Simulation summary

Task: estimate the GGA-PBEsol result for an isolated sheet of trigonal MoSeTe (P3̄m1) (layer count 4).
Answer: electron affinity 4.49 eV

Task: estimate the GGA-PBEsol result for the (10-10) surface of Ti2Ga (P63/mmc) (3.9 Å film).
Answer: density of states within about 0.2 eV of the Fermi level 2.069 states/eV per atom

Q: What does vdW-DF-cx give for neutral Fᵢ in rhombohedral ordered Mg₀.₅Zn₀.₅O (R3̄m) (cell size N_atoms = 28)?
A: The net spin moment of the cell is 1 μB and the largest spin moment on one atom is 0.426 μB.

Q: What does GGA-PBE give for the (001) surface of C11b WSi₂ (11.8 Å thick layer)?
A: The work function is 4.51 eV.
Measurements on WSi2 (I4/mmm) find a work function of 4.7 eV (300 K).

Task: estimate the r²SCAN result for zincblende Si₀.₅Ge₀.₅.
Answer: longitudinal speed of sound in a polycrystal 6.572 km/s, transverse speed of sound in a polycrystal 4.035 km/s and elastic Debye temperature 478.1 K

Task: estimate the rigid-ion Morse (force field) result for monoclinic ordered Mg₀.₂₅Zn₀.₇₅SiO₃ (C2).
Answer: bulk modulus 87 GPa

Task: estimate the GGA-PBE result for neutral Sb_Au (next to 9 Au and 3 Sb) in rhombohedral Au₅Sb (R32) (24-atom cell, Sb-rich growth conditions) (remark: doubtful: it includes the strain energy of another functional's geometry).
Answer: defect formation energy 1.29 eV

Task: estimate the LDA result for cubic ordered Sc₀.₂₅Al₀.₇₅N (Pm3̄m).
Answer: volume 8.9 Å³/atom

Task: estimate the LDA result for tetragonal SiC (I4̄m2) (biaxially strained by +0.5% in the (001) plane).
Answer: computed widest gap near the Fermi level 1.350 eV and computed gap between filled and empty levels 1.350 eV
Experimentally, unstrained SiC (2H, P63mc) has a band gap of 3.33 eV (indirect, exciton gap).

Task: estimate the GGA-PBEsol result for neutral Va_Li (next to 3 Ga, 4 In and 7 Li) in rhombohedral Li₃InGa (R3m) (cell size N_atoms = 35).
Answer: mean outward shift of the defect site's first shell of neighbours -0.104 Å and largest shift of a host atom 0.449 Å

Q: What does revTPSS give for monoclinic ordered Sn₀.₂₅Si₀.₂₅Ge₀.₅O₂ (P2/m) (remark: doubtful: it includes the strain energy of another functional's geometry)?
A: The energy of formation is -1.91 eV/atom.

Task: estimate the PBE+D3(BJ) result for monoclinic ordered Al₀.₅In₀.₂₅Ga₀.₂₅Te₀.₂₅Se₀.₇₅ (Cm).
Answer: computed smallest direct gap 1.145 eV

Q: What does GGA-PBEsol give for Fe_Ga (site 1 of 4) in trigonal InGa₄AlP₆ (P3m1) (1 out of 12) (remark: doubtful: the moment doesn't fit the electron count, so bands are partly filled on this k-mesh)?
A: The net spin moment of the cell is 4 μB and the largest spin moment on one atom is 2.851 μB.

Task: estimate the WC result for cubic Mg₂AuCd (Fm3̄m).
Answer: computed band gap 0.00 eV

Task: estimate the PBE+D3(BJ) result for trigonal AsI₃ (P3̄1m).
Answer: computed smallest direct gap 1.981 eV

Q: What does LDA give for LaAg2 (Fd-3m)?
A: The density of states within about 0.4 eV of the Fermi level is 1.001 states/eV per atom.

Q: What does LDA give for an isolated sheet of MnP₂SnSe₄S₂?
A: The mean electron mass is 1.20 m_e.

Q: What does revTPSS give for rhombohedral MgGeO₃ (R32)?
A: The computed widest gap near the Fermi level is 3.122 eV and the computed gap between filled and empty levels is 3.122 eV.
In the lab, MgGeO3 (Pbca) shows an optical gap of 5.68 eV (polycrystal, 295 K, diffuse reflectance).

Task: estimate the r²SCAN result for thortveitite-type Lu₂Si₂O₇ (remark: doubtful: it includes the strain energy of another functional's geometry).
Answer: energy of formation -3.52 eV/atom

Q: What does r²SCAN give for Sb_Sn in trigonal TiSn₂S₆ (P3̄m1) (1 out of 8) (remark: doubtful: it includes the strain energy of another functional's geometry)?
A: The substitution energy is 1.18 eV.

Q: What does PBE0@PBE give for rhombohedral WSSe (R3m)?
A: The computed band gap is 1.89 eV.
In experiments on WSSe (R3m), the optical gap is 1.77 eV (film, 1 layer, 295 K, micro-photoluminescence peak).

Task: estimate the PET-OMat-S (machine-learned potential) result for the (11-20) surface of Ti2CS (P63/mmc) (6.3 Å film).
Answer: surface energy 2.16 J/m2

Task: estimate the GGA-PBEsol result for neutral Va_N (next to 3 Si) in rhombohedral ordered Ge₁.₅Si₁.₅N₄ (R3) (supercell size: 28 atoms, reference: pure elements) (remark: doubtful: it includes the strain energy of another functional's geometry).
Answer: defect formation energy 5.30 eV

Task: estimate the PET-OMat-S (machine-learned potential) result for monoclinic TiMoSi₂ (P2₁/m) (remark: doubtful: it relaxed to a cell whose proportions differ from the given one's by over 8%).
Answer: lowest optical phonon at the zone centre (negative if imaginary) 156.2 cm⁻¹

Q: What does LDA give for monoclinic Hg₃Mg₃Se₄S₂ (Cm) (remark: doubtful: it includes the strain energy of another functional's geometry)?
A: The energy of mixing from HgMgS2 and HgMgSe2 in the P3m1 structure is 1.862 meV/atom.

Q: What does GGA-PBEsol give for Tl substituting for Hg in MnHg2S3 (I-4m2) (1 in 8) (remark: doubtful)?
A: The net spin moment of the cell is 0.050 μB and the largest spin moment on one atom is 3.767 μB.

Q: What does LDA give for the (010) surface of monoclinic ordered MgSe₀.₂₅Te₀.₇₅ (Cm) (6.8 Å thick layer)?
A: The ionization energy is 5.92 eV.

Task: estimate the MACE-MPA-0 (machine-learned potential) result for monoclinic ordered Al₀.₅In₀.₅GaZnO₄ (Pm).
Answer: volume 11.4 Å³/atom

Task: estimate the PBEsol+D3(BJ) result for neutral P_In in zincblende InP (F4̄3m) (cell size N_atoms = 32).
Answer: computed widest gap near the Fermi level 0.399 eV and computed gap between filled and empty levels 0.399 eV
In the lab, undoped InP (zincblende, F-43m) shows a band gap of 1.29 eV (300 K).

Q: What does GGA-PBE give for Sb_Ge (next to 2 Ge and 6 Pt) in monoclinic ordered PtGe₀.₃₇₅Si₀.₆₂₅ (Pm) (1 out of 6)?
A: The density of states within about 0.4 eV of the Fermi level is 0.305 states/eV per atom.

Task: estimate the GGA-PBEsol result for the (010) surface of monoclinic Ge₂Sb₂Te₅ (Cm) (9.0 Å thick layer) (remark: doubtful: the cell's symmetry or starting geometry may have kept it from a lower structure).
Answer: surface energy 0.28 J/m2

Task: estimate the GGA-PBE result for trigonal Cd₂AsBr (P3m1).
Answer: lattice constant a 4.531 Å, lattice constant c 7.445 Å, density 4.763 g/cm³, mean distance to the nearest neighbour 2.673 Å and shortest distance between two atoms 2.566 Å